Zr2Ta2WC5 (C2/m), (100) surface, 9.2 Å film / DFT (r2SCAN) / surface energy γ: 3.31 J m⁻²
Hf$_2$Ge (I4/mcm), aluminum incorporated on the germanium sublattice, 1 out of 8 / PET-OMAD-S (machine-learned potential) / substitutional energy: 1.25 eV
Zr$_3$Ni$_4$Bi$_2$Sb$_2$ (I$\bar{4}$2m) / GAM / reciprocal of the direction-averaged inverse hole effective mass: 0.584 m_0
LaPd3In2 (P63/mmc), neutral La interstitial, 36-atom cell, from the pure elements / hybrid DFT (HSE06) (remark: doubtful: it includes the strain energy of another functional's geometry) / formation enthalpy: 2.08 eV
FeNb$_2$O$_6$ (C2/m) / DFT-PBEsol (remark: without LO-TO splitting) / highest Γ-point phonon frequency: 815 cm^-1
Ru$_5$Rh$_4$Pt (Pm), neutral vacancy on the ruthenium sublattice (site 3 of 5), supercell size: 40 atoms, reference: pure elements / DFT-PBEsol / formation enthalpy: 2.22 eV
K$_2$MgGeS$_4$(100) surface (C2), 7.1 Å thin film / WC / calculated direct band gap: 2.970 eV
IrRhAl4, (010) film, about 7 Å thick (on the ordered crystal's own axes) / DFT-PBEsol / D(E) averaged from about 0.2 eV below to about 0.2 eV above E$_F$: 0.391 states/eV per atom
TaSnS$_4$ (C2/m), sheet, 2 layers thick / DFT (LDA) (remark: doubtful) / workfunction: 5.95 eV
W$_2$MoCo$_3$(110) surface (Pmm2), 6.4 Å thin film / hybrid DFT (HSE06) / workfunction: 4.92 eV
TiV$_5$Sn$_2$ (P$\bar{4}$m2), germanium incorporated on the tin sublattice, 1 out of 8 / DFT-PBEsol / D(E) averaged from about 0.4 eV below to about 0.4 eV above E$_F$: 1.354 states/eV per atom
Cu10In5B5Se18Br2 (P1), close pair / r²SCAN+rVV10 / calculated max. energy gap near E$_F$: 0.601 eV / calculated HOMO-LUMO gap: 0.601 eV
6R-TaSe$_2$ / DFT-PBEsol / D(E) averaged from about 0.4 eV below to about 0.4 eV above E$_F$: 0.549 states/eV per atom
BeZn$_3$S$_2$Se$_2$ (R3m) / DFT-PBEsol (remark: without LO-TO splitting) / highest Γ-point phonon frequency: 582 cm^-1
NpH$_3$ (P$\bar{3}$m1), lanthanum incorporated on the neptunium sublattice, 1 out of 12 / DFT (r2SCAN) / D(E) averaged from about 0.4 eV below to about 0.4 eV above E$_F$: 0.323 states/eV per atom / spin polarisation of the electronic states near the Fermi level: 6.22 % / net magnetic moment of the simulation cell (spin only): 3.819 μ_B / maximum local spin moment: 3.667 μ_B
ScAl$_4$N$_5$ (Imm2) / HSE06+BSE / refractive index at λ = 589 nm from the Bethe–Salpeter equation: 2.321; vs experimental value: Al0.8Sc0.2N (wurtzite, P63mc): refractive index = 2.124 (film, at 1550 nm, in the basal plane, prism coupling)
Sc$_2$Ge$_3$S$_3$Te$_3$ (R3m) / r²SCAN+rVV10 / formation energy: -0.79 eV/atom
KRhTe$_2$ (R$\bar{3}$m), platinum incorporated on the rhodium sublattice, 1 out of 7 / hybrid DFT (HSE06) (remark: doubtful: it includes the strain energy of another functional's geometry) / substitutional energy: 1.10 eV
Ti$_3$PdPt$_2$Ge$_2$Si (Amm2) / PET-OMat-S (machine-learned potential) / Hill shear modulus: 61.81 GPa / polycrystalline Young's modulus (Hill): 164.7 GPa / ω$_{max}$(Γ) of the simulation cell: 350.0 cm^-1 / mixing energy relative to Ti$_3$Pd$_3$Ge$_2$Si and Ti$_3$Pt$_3$Ge$_2$Si in the P$\bar{6}$2m structure: -4.176 meV per atom / Poisson's ratio (Hill): 0.332 / isotropic aggregate V$_P$: 5.052 km/s
Ni$_4$Cu$_3$(100) surface (I4/mmm), 3.7 Å thin film / DFT (r2SCAN) / net magnetization: 0.45 μ_B/atom
HfZrPt$_2$ (P4mm) / PET-OMat-S (machine-learned potential) / Hill shear modulus: 41.07 GPa / polycrystalline Young's modulus (Hill): 112.1 GPa / second-order elastic constant C$_{11}$: 178.9 GPa / second-order elastic constant C$_{12}$: 112.6 GPa / second-order elastic constant C$_{13}$: 115.1 GPa / second-order elastic constant C$_{33}$: 201.9 GPa
MnAu$_2$Ag(100) surface (I$\bar{4}$m2), 4.0 Å thin film / DFT-PBEsol / net magnetization: 1.13 μ_B/atom
Sb$_2$S$_2$Te (R3m) / SevenNet-0+D3(BJ) (machine-learned potential) / Hill shear modulus: 9.87 GPa / polycrystalline Young's modulus (Hill): 27.18 GPa / second-order elastic constant C$_{11}$: 56.05 GPa / second-order elastic constant C$_{12}$: 31.73 GPa / second-order elastic constant C$_{13}$: 27.60 GPa / second-order elastic constant C$_{33}$: 46.71 GPa
YTaN$_2$(10$\bar{1}$0) surface (R$\bar{3}$m), 3.7 Å thin film / DFT (r2SCAN) / surface energy γ: 2.10 J m⁻²
Ag$_2$Al$_2$Se$_3$Te (C2), cobalt incorporated on the aluminum sublattice, 25% Co doping / SCAN / net magnetic moment of the simulation cell (spin only): 2 μ_B / maximum local spin moment: 2.214 μ_B
Cs3SnPSe7 (P-1) / DFT-PBEsol / calculated max. energy gap near E$_F$: 1.455 eV / calculated HOMO-LUMO gap: 1.455 eV; vs experimental value: band gap = 2.09 eV (triclinic)
TiNbGe (P$\bar{6}$2m) / hybrid DFT (HSE06) / calculated VBM–CBM gap: 0.00 eV
Fe$_3$CoNi$_3$(11$\bar{2}$0) surface (R3m), 4.9 Å thin film / DFT (r2SCAN) / net magnetization: 1.89 μ_B/atom
ZnCd5Se3TeS2 (Pm) / Stillinger-Weber (force field) / atomic volume: 26.8 Å³/atom
Ta$_8$Mo(110) surface (I4/mmm), 13.9 Å thin film / hybrid DFT (HSE06) / D(E) averaged from about 0.2 eV below to about 0.2 eV above E$_F$: 1.021 states/eV per atom
Y$_3$Sc$_3$In$_2$N$_8$ (R$\bar{3}$m), oxygen incorporated on the nitrogen sublattice (site 3 of 4), 1 out of 24 / hybrid DFT (HSE06) (remark: doubtful: it includes the strain energy of another functional's geometry) / substitutional energy: -2.63 eV
InGa$_3$P$_3$As (R3m), neutral antisite arsenic on the indium sublattice, 32 atoms/cell / hybrid DFT (HSE06) / calculated max. energy gap near E$_F$: 0.734 eV / calculated HOMO-LUMO gap: 0.734 eV